Ag₅In₃O₄ in Cm, no. 8 by rev-vdW-DF2 → volume 19.3 Å³ per atom
AlNiCo in I4mm, no. 107 by DFT (PBE) → net spin moment 0.38 μB/atom
Cr₂KRb₃F₁₂ in P4̄m2, no. 115 by r2SCAN meta-GGA → largest atomic spin magnetic moment 1.950 μB
MnFe2Ge in Fm-3m by DFT (PBE) (remark: not the ground state) → volume 11.5 Å³ per atom
Bi₄In₃Al in P4̄3m, no. 215 by SevenNet-l3i5 (machine-learned potential) → heat of formation 0.03 eV atom⁻¹
GaScYN₃ in P3m1, no. 156 by LAK → heat of formation -1.29 eV atom⁻¹
TaZrHf₂Se₈ in P2/m, no. 10 by PBE+D3(BJ) → volume 23.3 Å³ per atom
Mg₂AsI in R3m, no. 160, -1.5% biaxial strain in the (0001) plane by PBE+D3(BJ) → strain-induced change in total energy 3.881 meV atom⁻¹, mean in-plane stress (negative in compression) -1.381 GPa
HfSrO₃ in Cmcm, no. 63 by r2SCAN+rVV10 (remark: doubtful: it includes the strain energy of another functional's geometry) → total energy with respect to the Pnma structure 3.69 meV atom⁻¹
SnPbSSe in Pmm2, no. 25, -1.5% uniaxial strain along [001] by PET-OMat-S (machine-learned potential) → volume 28.1 Å³ per atom
AlB₄N₄P in Cm, no. 8, at 7.5 GPa by DFT-LDA → computed VBM–CBM gap 0.00 eV
HgMgS₂ in P4/mmm, no. 123 by PET-OMat-S (machine-learned potential) → wavenumber of the lowest-lying optical phonon at the Brillouin zone centre (negative if imaginary) 64.99 cm^-1
GaInSc₂S₆ in Cm, no. 8 by DFT (PBEsol) → shortest In nearest-neighbour distance 2.429 Å, first-shell In bond distance (max.) 2.798 Å
AlAgLi₂ in Fm3̄m, no. 225 by DFT (PBE) → average DOS within approximately ±0.2 eV of the Fermi level 0.288 states/eV per atom, ⟨vF⟩ 10.71 10⁵ m/s
CoIr₂Ru in C2/m, no. 12 by WC → average DOS within approximately ±0.2 eV of the Fermi level 1.168 states/eV per atom, ⟨vF⟩ 4.163 10⁵ m/s, spin polarization near the Fermi level -6.21 %, largest atomic spin magnetic moment 1.160 μB
MoSeTe, nanosheet, +1.2% biaxial strain in its plane by DFT-LDA → ionization potential 5.36 eV
Sr2MgWO6 in I4/m, +2% biaxial strain in the (001) plane by DFT (PBE) (remark: without LO-TO splitting) → highest Γ-point phonon frequency 802 cm^-1 [expt.: unstrained Sr2MgWO6 (I4/m): highest zone-centre phonon 857 cm⁻¹ (powder, Raman)]
SnCu in P6₃/mmc, no. 194, on the lattice of AuSn by DFT (PBEsol) → wavenumber of the lowest-lying optical phonon at the Brillouin zone centre (negative if imaginary) 60.43 cm^-1
ZnMgO₂ in P4̄m2, no. 115 by LAK → computed VBM–CBM gap 2.60 eV [expt.: ZnMgO2 (alloy, P63mc): band gap 4.5 eV (film)]
In₄TeSe₂S in P3m1, no. 156 by PET-MAD-S 1.6+D3(BJ) (machine-learned potential) → heat of formation -0.62 eV atom⁻¹
Al₄NPAs₂ in Cm, no. 8, +3% biaxial strain in the (001) plane by r2SCAN meta-GGA → lattice constant a 14.18 Å, unit-cell edge length b 3.869 Å, lattice constant c 6.419 Å, mass density 3.271 g/cc, mean nearest-neighbour (NN) spacing 2.184 Å, shortest P nearest-neighbour distance 2.324 Å
Na3As-type Na₃Sb by PBE+D3(BJ) → effective mass of electrons 0.06 m0
W₂ZnCdO₈ in P2, no. 3 by DFT (PBEsol) (remark: doubtful) → effective mass of electrons 1.90 m0
TiW₃S₅Se₃ in P3m1, no. 156 by rev-vdW-DF2 → mass density 7.195 g/cc, mean nearest-neighbour (NN) spacing 2.461 Å, lattice constant a 3.250 Å, lattice constant c 25.15 Å, average nearest-neighbor distance at the 6-coordinate Ti site 2.468 Å
TaNbSb2O10 in Pm, -1.2% biaxial strain in the (001) plane by DFT (PBEsol) → strain-induced change in total energy 3.093 meV atom⁻¹, mean in-plane stress (negative in compression) -2.486 GPa
VInO₄ in I4₁/a, no. 88, +1.5% uniaxial strain along [110] by DFT (PBEsol) → lattice constant c 10.86 Å, mass density 5.813 g/cc, mean nearest-neighbour (NN) spacing 1.816 Å, shortest V nearest-neighbour distance 1.726 Å, first-shell V bond distance (max.) 1.743 Å, avg. transverse strain εT -0.659 % [expt.: unstrained VInO4 (phase not stated): density 4.61 g/cm³ (crystalline phase)]
Al₂GaN₃ in P3m1, no. 156, +2% uniaxial strain along [0001] by SevenNet-0 (machine-learned potential) → volume 11.1 Å³ per atom
baddeleyite (ZrO₂), +2% biaxial strain in the (001) plane by DFT (PBEsol) → strain-induced change in total energy 10.99 meV atom⁻¹, mean in-plane stress (negative in compression) 7.496 GPa
Bi₂Sb₄SeTe₈ in Cm, no. 8, +4.5% biaxial strain in the (100) plane, other dimensions held by r2SCAN+D3(BJ) → strain-induced change in total energy 23.87 meV atom⁻¹, mean in-plane stress (negative in compression) 2.260 GPa
Al₄P₃As in Amm2, no. 38 by DFT (PBEsol) → hole effective mass mh* harmonically averaged over directions 0.298 m0
rutile HfO₂ in P4₂/mnm, no. 136 by DFT (PBEsol) → volume 12.5 Å³ per atom [expt.: HfO2 (P21/c): volume 11.53 Å³/atom (diffraction)]
Hf₂N₂O in Cmc2₁, no. 36 by HSE06 hybrid DFT → computed VBM–CBM gap 4.52 eV